Computed values

Hg<sub>5</sub>ZnSSe<sub>5</sub> (#6)
functional: Stillinger-Weber (force field)
cell volume per atom: 27 Å3/atom

SnMgO<sub>2</sub> (#99)
functional: DFT-LDA
cell volume per atom: 17 Å3/atom

GaSe (#187)
functional: PBE+D3(BJ)
cell volume per atom: 25 Å3/atom
measured: volume = 24.14 Å³/atom (diffraction)

B32 NaTl
functional: SevenNet-l3i5 (machine-learned potential)
cell volume per atom: 28 Å3/atom
measured: volume = 25.97 Å³/atom (diffraction)

TaTiN<sub>2</sub> (#44), ε<sub>biax</sub> = +3% in the (010) plane
functional: DFT (PBE)
cell volume per atom: 11 Å3/atom

InAuPdSb (#216)
functional: DFT-LDA
cell volume per atom: 19 Å3/atom

Hg2TeS (P4/mmm), at 1 GPa
functional: PET-OMAD-S (machine-learned potential)
cell volume per atom: 24 Å3/atom

ZrMoN2 (P-6m2), +0.5% biaxial strain in the (0001) plane
functional: DFT (PBEsol)
cell volume per atom: 11 Å3/atom

β-tin Si (I41/amd)
functional: PET-OMat-S (machine-learned potential)
cell volume per atom: 15 Å3/atom
measured: Si (Fd-3m): volume = 20.02 Å³/atom (diffraction)

Ta<sub>3</sub>W<sub>2</sub>Pt<sub>5</sub> (#123)
functional: PBE+rVV10L
cell volume per atom: 16 Å3/atom

ordered Ge<sub>0.5</sub>Sn<sub>0.5</sub>S<sub>0.75</sub>Se<sub>0.25</sub> (#6), pressurized to 2 GPa
functional: optB88-vdW
cell volume per atom: 24 Å3/atom

PbSiGe<sub>2</sub> (#160)
functional: DFT (PBE)
cell volume per atom: 27 Å3/atom

Ba<sub>2</sub>FeTaO<sub>6</sub> (#123)
functional: DFT (PBE)
remark: not the ground state
cell volume per atom: 14 Å3/atom

orthorhombic NiGe, ε<sub>biax</sub> = -1% in the (001) plane
functional: SevenNet-0 (machine-learned potential)
cell volume per atom: 14 Å3/atom
measured: unstrained NiGe (Pnma): volume = 13.40 Å³/atom (diffraction)

FePtPdNi (#65), ε<sub>biax</sub> = +0.75% in the (001) plane
functional: DFT (PBE)
cell volume per atom: 14 Å3/atom

Rh (#194)
functional: MACE-MPA-0 (machine-learned potential)
cell volume per atom: 14 Å3/atom
measured: Rh (Fm-3m): volume = 13.75 Å³/atom (diffraction)

SiGe (P-3m1), +4.5% biaxial strain in the (0001) plane
functional: DFT-LDA
cell volume per atom: 22 Å3/atom

ordered Mg<sub>0.5</sub>Zn<sub>0.5</sub>O (#123), ε<sub>biax</sub> = +0.75% in the (001) plane
functional: rigid-ion Morse (force field)
cell volume per atom: 9 Å3/atom

AlFeO<sub>3</sub> (#161)
functional: DFT (PBEsol)
remark: not the ground state
cell volume per atom: 9 Å3/atom
measured: AlFeO3 (Pna21): volume = 9.85 Å³/atom (298 K, diffraction)

ordered ZnS<sub>0.5</sub>Se<sub>0.5</sub> (#115)
functional: rev-vdW-DF2
cell volume per atom: 22 Å3/atom

PdNiS2 (Pmm2)
functional: PET-OMat-S (machine-learned potential)
cell volume per atom: 18 Å3/atom

HfWTi2O8 (Pm), +1% biaxial strain in the (001) plane
functional: vdW-DF-C09
cell volume per atom: 11 Å3/atom

ordered CdTe<sub>0.75</sub>Se<sub>0.25</sub> (#215), ε<sub>biax</sub> = -1.5% in the (111) plane
functional: Stillinger-Weber (force field)
cell volume per atom: 32 Å3/atom

ordered AlW<sub>0.5</sub>Mo<sub>0.5</sub> (#12), ε<sub>biax</sub> = +1% in the (001) plane
functional: PET-MAD-S 1.6 (machine-learned potential)
cell volume per atom: 15 Å3/atom

Ge<sub>3</sub>NbSe<sub>8</sub> (#221), pressurized to 4.5 GPa
functional: PET-OMat-S (machine-learned potential)
cell volume per atom: 22 Å3/atom

MgSiN<sub>2</sub> (#156)
functional: r2SCAN meta-GGA
cell volume per atom: 11 Å3/atom

SnCdSeTe (#160)
functional: PBE+D3(BJ)
cell volume per atom: 33 Å3/atom

NbW<sub>2</sub> (#164)
functional: PET-OMat-S (machine-learned potential)
cell volume per atom: 17 Å3/atom

HfPN<sub>3</sub> (#38)
functional: PET-MAD-S 1.6 (machine-learned potential)
cell volume per atom: 14 Å3/atom

CdI2-type HfS<sub>2</sub>
functional: r²SCAN+rVV10
cell volume per atom: 22 Å3/atom

2H-AlP
functional: WC
cell volume per atom: 20 Å3/atom

W<sub>2</sub>MoReSe<sub>8</sub> (#25)
functional: GFN1-xTB (tight binding)
remark: doubtful: it relaxed to a cell whose proportions differ from the given one's by over 8%
cell volume per atom: 19 Å3/atom